DFT results

- YVO3 (Pnma): r²SCAN+U+rVV10 volume 11 Å³ per atom [measured: volume = 11.14 Å³/atom (diffraction)]
- Sr2Fe2O5 (Fmmm, #69): r²SCAN+U volume 14 Å³ per atom [measured: Sr2Fe2O5 (Ima2): volume = 13.57 Å³/atom (diffraction)]
- BaPt2As2 (I4/mmm, #139): r²SCAN volume 21 Å³ per atom
- LiBiCl4 (Cmmm, #65): r²SCAN+rVV10 volume 26 Å³ per atom
- LiYRuH6 (F-43m, #216): r²SCAN volume 9 Å³ per atom
- CsLaTe2 (R-3m): r²SCAN+rVV10 volume 43 Å³ per atom
- hexagonal Y2O2S (P-3m1, #164): r²SCAN volume 16 Å³ per atom
- Pt5Cu4 (I4/mmm): r²SCAN volume 14 Å³ per atom
- MnCo3Ga4 (P4/mmm): r²SCAN volume 12 Å³ per atom
- TaTc (Pm-3m, #221): r²SCAN volume 16 Å³ per atom [measured: volume = 15.96 Å³/atom (diffraction)]
- RbSc5S8 (C2/m, #12): r²SCAN volume 23 Å³ per atom
- NdMg2FeO6 (Pc, #7): r²SCAN+U volume 11 Å³ per atom
- La2CuSn6 (Amm2, #38): r²SCAN volume 27 Å³ per atom
- RuAl12 (Im-3, #204): r²SCAN volume 16 Å³ per atom
- Y12Co6Ge (Im-3): r²SCAN volume 24 Å³ per atom
- Li3TlCl6 (R3, #146): r²SCAN volume 21 Å³ per atom
- Ba2Ru3O10 (C2/m, #12): r²SCAN volume 14 Å³ per atom
- Ba2BiNbO6 (R-3, #148): r²SCAN+rVV10 volume 16 Å³ per atom
- InO(OH) (Pmn21): r²SCAN volume 10 Å³ per atom [measured: volume = 9.80 Å³/atom (diffraction)]
- Ca4N2S (Pnma): r²SCAN+rVV10 volume 18 Å³ per atom
- Rb2CuVS4 (Fddd): r²SCAN volume 27 Å³ per atom [measured: volume = 26.55 Å³/atom (293 K, diffraction)]
- zinc-blende CdS (F-43m, #216): r²SCAN volume 25 Å³ per atom [measured: volume = 24.81 Å³/atom (diffraction)]
- ThNb2C2 (C2/c, #15): r²SCAN volume 16 Å³ per atom
- As2TeSe2 (P21/c, #14): r²SCAN+rVV10 volume 28 Å³ per atom
- Hf3Ni7 (P-1, #2): r²SCAN volume 13 Å³ per atom
- CaMoO3 (Pnma): r²SCANh volume 12 Å³ per atom [measured: volume = 11.84 Å³/atom (diffraction)]
- CoTeO3 (Pnma, #62): HSE06 volume 12 Å³ per atom
- CdInSbTe (Pmn21): r²SCAN+rVV10 volume 35 Å³ per atom
- chalcopyrite MgSiAs2: r²SCAN volume 23 Å³ per atom
- Zn2TiON2 (Cmc21, #36): r²SCAN volume 12 Å³ per atom
- SrCu3Hf4O12 (Im-3, #204): r²SCAN+U volume 12 Å³ per atom
- SnTe2 (P-3m1): rev-vdW-DF2 volume 31 Å³ per atom